NiAs-type IrSn (P63/mmc): theory against experiment

Volume: calculated: DFT-LDA 18.75 Å³/atom; HSE12s 19.08 Å³/atom; r2SCAN meta-GGA 19.41 Å³/atom; HSE06 hybrid DFT 19.21 Å³/atom; DFT (PBE) 19.92 Å³/atom; SG4 19.15 Å³/atom; r²SCAN+rVV10 19.27 Å³/atom; DFT (PBEsol) 19.2 Å³/atom; AM05 19.13 Å³/atom; WC 19.23 Å³/atom; LAK 20.2 Å³/atom; MACE-MPA-0 (machine-learned potential) 19.95 Å³/atom; RPBE 20.18 Å³/atom; PET-MAD-S 1.6 (machine-learned potential) 19.42 Å³/atom | measured: 19.05 Å³/atom (diffraction)
Lattice constant c: calculated: r2SCAN meta-GGA 5.636 Å; DFT (PBEsol) 5.595 Å; DFT (PBE) 5.647 Å | measured: 5.567 Å (NiAs type, 298 K)
Lattice constant a: calculated: r2SCAN meta-GGA 3.992 Å; DFT (PBEsol) 3.982 Å; DFT (PBE) 4.026 Å | measured: 3.98 Å (B8_1); 3.988 Å (NiAs type, 298 K)